Simulation summary

2H-GaP(10-10) surface, thickness t = 6.7 Å | WC (remark: doubtful: it includes the strain energy of another functional's geometry) | surface energy σ 0.72 J m⁻² [lab value: GaP (F-43m): surface energy = 0.94 J/m² ((110) face, fracture energy, fracture experiments)]
griceite (LiF), (110) surface, thickness t = 12.9 Å | r2SCAN meta-GGA | calculated bandgap 6.96 eV [lab value: bulk LiF (Fm-3m): band gap = 14.2 eV]
Ba2HfZrO6 (P4/mmm), Cd substituting for Ba, 1 in 8 | DFT (PBEsol) | calculated largest gap near EF 2.349 eV | calculated occupied-unoccupied gap 2.349 eV
rhombohedral In3Ga2PAs4(11-20) surface (R3m, no. 160), thickness t = 4.2 Å | vdW-DF | ionization potential 5.24 eV
monoclinic Cd2Hg2Mg3ZnSe8 (Cm, no. 8) | DFT (PBE) | heat of formation -0.76 eV/atom
stishovite (SiO2) (P42/mnm), (100) surface, 14.7 Å film | HSE06@PBE | calculated bandgap 6.68 eV [lab value: bulk SiO2 (P42/mnm): optical gap = 8.75 eV (single crystal, 290 K, optical absorption threshold)]
rhombohedral HgZnSeTe (R3m, no. 160), substitutional indium on the zinc site, 1 out of 7 | DFT (PBE) | substitution energy E_sub 0.43 eV
Si3GeC2 (Cm) | PET-OMat-S (machine-learned potential) | volume 13.6 Å³ per atom
W3MoS8 (P-6m2), neutral W vacancy (site 1 of 2), 48-atom cell, from the pure elements | PBE+D3(BJ) | formation energy 6.43 eV
orthorhombic Ta2MoSi6 (C222, no. 21) | DFT (PBEsol) | lowest zone-center optical phonon frequency (negative if imaginary) 127.8 cm^-1
orthorhombic TaIrS4 (Pmn2_1, no. 31), sheet, 1 monolayer | PBE+D3(BJ) | EA 5.32 eV
trigonal Sn3Ge5CSi3 (P3m1, no. 156), substitutional aluminum on the germanium site (site 5 of 5), 6.67% Al doping | optB86b-vdW | DOS near EF (about ±0.4 eV) 0.105 states/eV per atom
hexagonal InGaSSe (P-6m2, no. 187), neutral selenium-on-sulfur antisite, 32-atom supercell | DFT-LDA | calculated largest gap near EF 0.419 eV | calculated occupied-unoccupied gap 0.419 eV
trigonal Al3P2As(11-20) surface (P3m1, no. 156), thickness t = 3.9 Å | PBE+D3(BJ) | EA 3.75 eV
monoclinic WMoS4 (Cm, no. 8), sheet, 2 layers thick | vdW-DF-cx (remark: doubtful) | EA 4.16 eV
rhombohedral GeCSi6 (R3, no. 146) | RPBE | DOS near EF (about ±0.4 eV) 0.146 states/eV per atom
rhombohedral GeBiSbTe4 (R3m, no. 160), substitutional phosphorus on the tellurium site (next to 3 Bi), 1 out of 16 | PET-MAD-S 1.6 (machine-learned potential) (remark: doubtful: it includes the strain energy of another functional's geometry) | substitution energy E_sub 1.10 eV
alpha-ThSi2-type LaSi2(100) surface, thickness t = 8.5 Å | r2SCAN+SOC (remark: doubtful: it includes the strain energy of another functional's geometry) | surface energy σ 1.09 J m⁻²
Pb2SSe (Pm) | HSE06 hybrid DFT | calculated largest gap near EF 0.978 eV | calculated occupied-unoccupied gap 0.978 eV [lab value: PbS0.5Se0.5 (alloy, Fm-3m): band gap = 0.33 eV (300 K)]
L12 YIn3, neutral yttrium-on-indium antisite, 32-atom supercell | r2SCAN meta-GGA | DOS near EF (about ±0.4 eV) 0.411 states/eV per atom
monoclinic WMoSi4 (C2/m, no. 12), neutral silicon-on-tungsten antisite, relative to the pure elements, supercell of 36 atoms | DFT (PBEsol) | formation energy 4.80 eV
Li2PdGa (F-43m), (110) surface, 8.5 Å film | DFT-LDA | vacuum work function 4.08 eV
cubic Cs2PdCl6 (Fm-3m, no. 225) | DFT (PBEsol) | low-frequency dielectric constant 5.8
tetragonal CoPdGe (P4/nmm, no. 129) | DFT-LDA | DOS near EF (about ±0.2 eV) 1.031 states/eV per atom | spin polarisation of the electronic states near the Fermi level -43.53 % | largest local spin magnetic moment μ_spin 0.381 μ_B